CoIn4MgSr (P4/mmm, No. 123) was studied in r2SCAN, where its maximum magnetic moment on an individual atom equals 1.53 Bohr magnetons, its magnetization equals 0.00 T, its absolute value of the spin polarization at EF equals 0.0 % and its energetic preference for ferromagnetism over the lowest-lying alternative ordering equals -119.6 meV per magnetic atom. HNa (P6_3/mmc, No. 194) was studied in r2SCAN, where its calculated density equals 1.22 g/cm³ and its crystal binding energy relative to isolated atoms equals 1.96 eV/atom. Experimentally, HNa (Fm-3m) has a density of 1.39 g/cm³ (298 K) and a cohesive energy of 91.7 kcal/mol, or 1.99 eV per atom (atomization energy per formula unit). Within r²SCAN+rVV10, Mn2SSe (Pmmn, No. 59) is found to have a maximum magnetic moment on an individual atom of 4.23 Bohr magnetons, a magnetization of 0.00 T and an energetic preference for ferromagnetism over the lowest-lying alternative ordering of -213 meV per magnetic atom. Nd2CuO4-type La2O4Pd was studied in r2SCAN, where its formation energy equals -2.83 eV/atom. Within HSE06, ClF3Th (C2/m, No. 12) is found to have a formation energy of -3.79 eV/atom. hexagonal Laves phase CaMg2 was studied in r2SCAN, where its mean atomic volume equals 28.3 Å³ per atom. Experimentally, CaMg2 (P63/mmc) has a volume of 28.74 Å³/atom (293 K, diffraction). Within r²SCAN+rVV10, In5NaS3Se5 (R3m, No. 160) is found to have a lowest optical phonon frequency at Γ of 35 1/cm and a highest zone-centre vibrational wavenumber excluding the longitudinal-optical (LO) shift of 341 1/cm. BaLi2O8P2Sr (P-3, No. 147) was studied in r2SCAN, where its mean atomic volume equals 13.0 Å³ per atom. BaNi2S3 (Cmcm) was studied in r2SCAN, where its formation energy equals -1.06 eV/atom. Within HSE06, CsSe2V (P-1, No. 2) is found to have a calculated lowest direct bandgap of 1.77 eV. Within HSE06, CsNa2TaS4 (I-42m) is found to have a calculated band gap of 3.56 eV. OV (Pmmn, No. 59) was studied in r²SCAN+U+rVV10, where its calculated density equals 5.61 g/cm³ and its E_compound − E_competing phases equals -32 meV/atom. Experiment gives OV (Fm-3m) a density of 5.55 g/cm³ (298 K).